DFT results

Compound; Space group; Case; Functional; Mean atomic volume [Å^3/atom]; observed
Ta2ZrMoC2; P3m1; -; GGA-PBEsol; 14; -
WMo₃S₃Se₅; P3m1, No. 156; -; PBE+D3(BJ); 19; -
ZrMn₄Al₈; I4/mmm, No. 139; at 2 GPa; GGA-PBEsol; 14; -
SnSi₂Ge₃; C222, No. 21; +1% biaxial strain in the (001) plane; GGA-PBEsol; 24; -
In2Al2PAs3; R3m; -; GFN1-xTB (tight binding); 24; -
LaAuSb₂; P4/nmm, No. 129; -; GGA-PBEsol; 25; volume = 25.66 Å³/atom (diffraction)
PtOS; Cmmm, No. 65; -; GGA-PBEsol; 14; -
w-boron nitride; P6₃mc, No. 186; -0.8% biaxial strain in the (10-10) plane; revPBE; 6; unstrained BN (F-43m): volume = 5.91 Å³/atom (diffraction)
B3 beryllium sulfide; -; -; PBEsol+D3(BJ); 14; -
In₂Cu; Fm3̄m, No. 225; -0.8% uniaxial strain along [001]; PET-OMat-S (machine-learned potential); 21; -
ordered Sn₀.₁₂₅Ge₀.₈₇₅; P4̄3m, No. 215; -; GFN1-xTB (tight binding); 25; -
LiScS2; R-3m; -1% biaxial strain in the (0001) plane; GGA-PBEsol; 17; -
HfZrGa6; I4mm; -; PET-OMat-S (machine-learned potential); 17; -
BiSb₃S₂Te₄; R3m, No. 160; -2.4% biaxial strain in the (001) plane; PET-OMat-S+D3(BJ) (machine-learned potential); 29; -
2H-SiC; P63mc; +3% biaxial strain in the (0001) plane; PET-OMAD-S (machine-learned potential); 11; unstrained SiC (P63mc): volume = 10.34 Å³/atom (diffraction)
ZnMn₂Se₄; Fd3̄m, No. 227; -; MACE-MPA-0 (machine-learned potential); 22; -